1. Cs2Ag2CrSe4 (space group Ibam): r2SCAN+rVV10 average volume per atom 28.6 A^3/atom
2. SmTl (space group Pm-3m): DFT (r2SCAN) average volume per atom 28.3 A^3/atom [measured: volume 28.09 Å³/atom (diffraction)]
3. AgB3O5 (space group #5): r2SCAN+rVV10 average volume per atom 9.7 A^3/atom
4. BeGaAlO4 (space group R3m): DFT (r2SCAN) average volume per atom 8.9 A^3/atom